Crystal, Space group, System, measured, Method, Remark, Result
ZnLa2C2, "I4/mmm, #139", -, -, WC, -, R(589 nm) 51.62 %; refractive index n (λ = 589 nm) 2.950; k at 589 nm 2.965; refractive index n (λ = 193 nm) 1.842; k at 193 nm 1.379
Fe3CoN4, "P-43m, #215", -, -, PBEsol, -, R(589 nm) 67.22 %; refractive index n (λ = 193 nm) 1.142
TiRu6Al, "Pmm2, #25", -, -, PBEsol, -, R(589 nm) 67.48 %; refractive index n (λ = 589 nm) 4.217; k at 589 nm 4.965; refractive index n (λ = 193 nm) 0.814; k at 193 nm 2.498
Pt2Si3, "P6_3/mmc, #194", -0.5% uniaxial strain along [11-20], -, OFR2, -, R(589 nm) 46.76 %; refractive index n (λ = 589 nm) 2.939; k at 589 nm 2.562; refractive index n (λ = 193 nm) 2.100; k at 193 nm 2.005
SrCu3O4, "Pm-3n, #223", on the lattice of CaCu3O4, -, r2SCAN, -, R(589 nm) 22.63 %; refractive index n (λ = 589 nm) 1.616; k at 589 nm 1.229; refractive index n (λ = 193 nm) 1.225; k at 193 nm 1.019
GaSb3S3Te3, "Pm, #6", "-1.5% uniaxial strain along [010], other dimensions held", -, rev-vdW-DF2, -, R(589 nm) 60.25 %; refractive index n (λ = 589 nm) 4.428; k at 589 nm 3.885; refractive index n (λ = 193 nm) 1.347; k at 193 nm 1.714
PrMo2Si2C, "P4/mmm, #123", -0.75% biaxial strain in the (001) plane, -, PBEsol, -, R(589 nm) 51.06 %; refractive index n (λ = 589 nm) 3.217; k at 589 nm 2.918; refractive index n (λ = 193 nm) 1.948; k at 193 nm 2.429
NaCl-type zinc sulfide, -, "-2.4% biaxial strain in the (001) plane, other dimensions held", unstrained ZnS (F-43m): refractive index 2.37 (at 589 nm), r2SCAN, doubtful: the smearing may have much effect on the result, R(589 nm) 26.98 %; refractive index n (λ = 589 nm) 3.161; k at 589 nm 0.002
Al6N2P3As, "P3m1, #156", at 4 GPa, -, PBEsol, -, R(589 nm) 26.94 %; refractive index n (λ = 589 nm) 3.152; k at 589 nm 0.130; refractive index n (λ = 193 nm) 1.789; k at 193 nm 2.563
Ta3Au5, P4/mmm, -, -, rSCAN, -, R(589 nm) 53.28 %; refractive index n (λ = 589 nm) 3.765; k at 589 nm 3.087; refractive index n (λ = 193 nm) 1.565; k at 193 nm 2.173
MoSn2S2Se4, P3m1, at 4.5 GPa, -, rev-vdW-DF2, -, R(589 nm) 43.28 %; refractive index n (λ = 589 nm) 4.243; k at 589 nm 1.560; refractive index n (λ = 193 nm) 1.573; k at 193 nm 2.385
Ruddlesden-Popper Ba2ZrO4, -, +1% uniaxial strain along [001], -, HSE06+BSE, -, R(589 nm) 13.59 %; refractive index n (λ = 589 nm) 2.168
NbWMo6, "P4/mmm, #123", -, -, PBEsol, -, R(589 nm) 59.58 %; refractive index n (λ = 589 nm) 4.093; refractive index n (λ = 193 nm) 0.813
YAu4Ag2, "I4/mmm, #139", -, -, r2SCAN, -, R(589 nm) 70.49 %; refractive index n (λ = 589 nm) 1.416; k at 589 nm 3.655; k at 193 nm 1.631
ordered Ba0.5Ca0.5Cd2As2, "Cmmm, #65", -, -, PBEsol, -, R(589 nm) 44.72 %; refractive index n (λ = 589 nm) 4.160; k at 589 nm 1.864; refractive index n (λ = 193 nm) 0.788; k at 193 nm 2.044
SrO, P63/mmc, -1% biaxial strain in the (11-20) plane, unstrained SrO (Fm-3m): refractive index 1.87 (average index), HSE06+BSE, -, R(589 nm) 12.58 %; refractive index n (λ = 589 nm) 2.099